Formula; Space group; Case; Theory; Remark; Computed energy band gap [eV]; lab value
monoclinic In4CdS3; P2/c, no. 13; -; DFT-HSE06; -; 0.0; -
hexagonal ordered ScP0.5Sb0.5; P63/mmc, no. 194; -; HISS+SOC; -; 0.0; -
tetragonal LaZrN2; P4/mmm, no. 123; -; DFT-PBEsol; -; 0.0; -
tetragonal Li2SrNb2O7; I4/mmm, no. 139; +0.5% (001) biaxial strain; DFT-HSE06; -; 3.0; -
cubic zinc selenide; -; +2.4% [110]/[001] shear strain; DD-r2SCANH; -; 2.5; ZnSe (F-43m): band gap = 2.7 eV (p-type)
trigonal HfPt2S2Se4; P3m1, no. 156; external pressure of 1.5 GPa; HSE12s; -; 0.4; -
hexagonal CrMoP2; P-6m2, no. 187; P-6m2-type order, 12% pairs of dissimilar atoms; DFT-HSE06; -; 0.0; -
cubic Ba2UMnS6; Fm-3m, no. 225; uniaxially strained by +1.5% along [110], zero transverse strain; DFT-PBEsol; doubtful: the gap is so narrow that the bands may be crossed or inverted; 0.1; -
C12H8N2Te4; P-1; at 0.5 GPa; MN12-SX; -; 0.0; -
Na6AsPS8; Pm; +2% uniaxial strain along [001], other dimensions held; r2SCAN+rVV10; -; 2.5; -
tetragonal Mn2Ag3; I4/mmm, no. 139; -; DFT-PBEsol; not the ground state; 0.0; -
trigonal Pb5ZnS3Te3; P3m1, no. 156; -; GW (G0W0@r2SCAN); -; 1.0; -
TaNbMn; Imma; -; PBEsol+DMFT; -; 0.0; -
triclinic C6H12N2PdS4; P-1, no. 2; -2% (100) biaxial strain; PBEsol+DMFT; -; 2.4; -
NaAlS2; R3m; on the lattice of AgAlS2; DFT-HSE06; -; 3.5; -
cubic Ti3Te; Pm-3n, no. 223; ε_[001] = +1%, uniaxial; r2SCAN+SOC; -; 0.0; -
rhombohedral Ti6NO; R-3, no. 148; -; DFT-r2SCAN; -; 0.0; -
tetragonal PdPtSi2; P4mm, no. 99; -; DFT (LDA); -; 0.0; -
SrZn2Au2Al2; R-3m; -; rev-vdW-DF2; -; 0.0; -
monoclinic Zn2In2As2SeS; Pm, no. 6; +1.12% [100]/[010] shear strain; DFT-HSE06; -; 1.0; -
monoclinic MnPdSeS3; Cm, no. 8; uniaxially strained by +1.6% along [010], zero transverse strain; rev-vdW-DF2; -; 0.0; -
monoclinic IrRhPt4Al8; P2/m, no. 10; -; DFT-r2SCAN; -; 0.0; -
orthorhombic NbRu4Al3; Cmmm, no. 65; +0.8% (100) biaxial strain; DFT-HSE06; -; 0.0; -
orthorhombic-I zirconia; Pbca, no. 61; -; TPSS; -; 3.9; ZrO2 (P21/c): band gap = 5.5 eV